Calculated properties

SnGeSi2O8 (Imm2) | MS2 | theoretical minimum direct band gap 3.146 eV
WO3 (Pm-3m), -1% uniaxial strain parallel to [001] | PBE | theoretical minimum direct band gap 1.623 eV [measured: unstrained WO3 (P21/c): smallest direct gap = 3.5 eV (direct optical gap, photoelectrochemical)]
HfSnS2Se2 (P3m1) | HSE06@PBE | theoretical minimum direct band gap 1.646 eV
w-BN (P63mc), +0.75% biaxial strain in the (0001) plane | HSE06@PBE | theoretical minimum direct band gap 9.786 eV [measured: BN (hexagonal (layered), P63/mmc): smallest direct gap = 6.42 eV (film, 300 K, photocurrent excitation spectroscopy)]